Computed values

Formula	Space group	Functional	Result	measured
LaOSeTl	P-3m1	r2SCAN	calculated smallest direct band-gap energy E_g,dir 1.64 eV	-
BaCdS2	Pnma	HSEsol	calculated smallest direct band-gap energy E_g,dir 2.80 eV; calculated density 4.96 g/cm^3; formation energy ΔE_cp relative to the most competing phases 21 meV atom⁻¹	-
I2Mg3S4Si	C2	r2SCAN	calculated smallest direct band-gap energy E_g,dir 3.71 eV	-
tetragonal Ruddlesden-Popper Hf2O7Sr3	I4/mmm	PBE	calculated smallest direct band-gap energy E_g,dir 3.84 eV	-
Mn2MoO5	I4_1/amd	r²SCAN+U+rVV10	calculated smallest direct band-gap energy E_g,dir 1.39 eV	-
N2NbO2Ta	P2_1	r²SCANh	calculated smallest direct band-gap energy E_g,dir 3.00 eV; calculated density 8.71 g/cm^3; formation energy ΔE_cp relative to the most competing phases 0 meV atom⁻¹	-
protactinium(V) fluoride	P4/n	r²SCAN+rVV10	calculated smallest direct band-gap energy E_g,dir 4.14 eV	-
AsAuO4	C2/c	HSE06	calculated smallest direct band-gap energy E_g,dir 3.79 eV	-
wurtzite-stannite Cu2CdGeS4	Pmn21	HSE06	calculated smallest direct band-gap energy E_g,dir 1.68 eV	band gap 2.04 eV (powder, external quantum efficiency edge)
Cl6HfIn2	P2_1/c	HSE06	calculated smallest direct band-gap energy E_g,dir 3.91 eV	-
AsBO3	Pbcm	r²SCAN+rVV10	calculated smallest direct band-gap energy E_g,dir 3.63 eV	-
Lu2(CN2)3	R32	HSE06	calculated smallest direct band-gap energy E_g,dir 4.99 eV	-